First-principles data

Within PBE, Ba2OsN4 in C2/m is found to have a volume of 18.9 Å³ per atom.
Fe5Te8Tl in P2 was studied in r2SCAN+rVV10, where its volume equals 31.2 Å³ per atom.
Within r²SCAN, CoGa2MnTh in Imm2 is found to have a volume of 18.2 Å³ per atom.
TlMgVO4 in P31c was studied in r²SCAN, where its volume equals 17.3 Å³ per atom.
Experiment gives NbSi2 (P6422) a volume of 14.60 Å³/atom (diffraction). Within r²SCAN, C40 niobium disilicide in P6422 is found to have a volume of 14.6 Å³ per atom.
Experiment gives TiO2 (P42/mnm) a volume of 10.41 Å³/atom (diffraction). Within PBE, TiO2 (titania) in P6222 is found to have a volume of 20.1 Å³ per atom.
Within r2SCANh, CsLu3O5 in Pnma is found to have a volume of 16.5 Å³ per atom.
GaHfO6Ta in P312 was studied in r2SCAN+rVV10, where its volume equals 11.2 Å³ per atom.
Within r²SCAN, Li17Sr2 in R-3m is found to have a volume of 25.1 Å³ per atom.
Within HSE06, RbNa2AuS2 in C2/c is found to have a volume of 26.0 Å³ per atom.
Within r²SCAN, Be2Pd in Fddd is found to have a volume of 10.3 Å³ per atom.
Within PBE, HoPt in Pm-3m is found to have a volume of 21.0 Å³ per atom.